Compound; Space group; System; Method; Remark; Magnetic moment [μ_B/atom]; measured
CaCu5-type LaNi5; -; -0.5% biaxial strain in the (0001) plane; LDA; -; 0.21; -
Ba5VSn4O15; Cmmm; -; PBE+U; -; 0.04; -
rhombohedral NiBi2SiO6; R3; -; PBEsol; -; 0.20; -
orthorhombic MnCoPdNi; Pmmm; -1% biaxial strain in the (100) plane; LDA; -; 1.35; -
monoclinic MnNi3O4; P2/m; -; PBE; -; 0.00; -
trigonal Ti2VSnSe8; P-3m1; -3.6% biaxial strain in the (0001) plane; LDA (VWN); -; 0.05; -
B2 CoSi; -; on the lattice of CoAl; PBEsol; -; 0.30; -
Ni; Cmcm; -; rSCAN; -; 0.71; Ni (Fm-3m): saturation moment per atom 0.616 μB (extrapolated to 0 K)
tetragonal NiFe; P4/nmm; +1% biaxial strain in the (110) plane; r²SCAN; -; 1.70; unstrained NiFe (alloy, Fm-3m): saturation moment per atom 1.64 μB (magnetic induction)
γ-HMnO2; -; -; HSE06; -; 0.00; -
cubic TiMoCoPt; F-43m; -; PBE; not the ground state; 0.18; -
rhombohedral PtCoFe6; R-3m; -; PBEsol; -; 2.26; -
rhombohedral Ni3SO6; R3; spins alternating (10-10) planes; optB88-vdW; -; 0.00; -
tetragonal KFeF3; I4/mcm; -; PBEsol; -; 0.80; -
tetragonal MnFeCo3Ni3; P4mm; -; PBE; -; 1.36; -
orthorhombic Zr2Ni2ZnGe; Amm2; -2% uniaxial strain along [010]; PBEsol; -; 0.00; -
monoclinic RuCoNi; Cm; -1.2% biaxial strain in the (100) plane; PBEsol; -; 0.57; -
rhombohedral Bi2RuFeO6; R3; -; LDA; not the ground state; 0.39; -
B2 CuZr; -; -; PBE; doubtful; 0.18; -
Ca3V2O7; Cmc21; -; PBE+U; -; 0.00; -
cubic Co22B6Sb; Fm-3m; -; PBE; -; 0.89; -
Co3NiCu; R3m; -0.8% uniaxial strain along [0001]; PBEsol; -; 1.11; -
hexagonal IrCo3; P-6m2; -1% biaxial strain in the (0001) plane; revTPSS; -; 1.34; -
orthorhombic ordered MnP0.5As0.5; Pmn2_1; +3% biaxial strain in the (001) plane; PBE; -; 0.81; -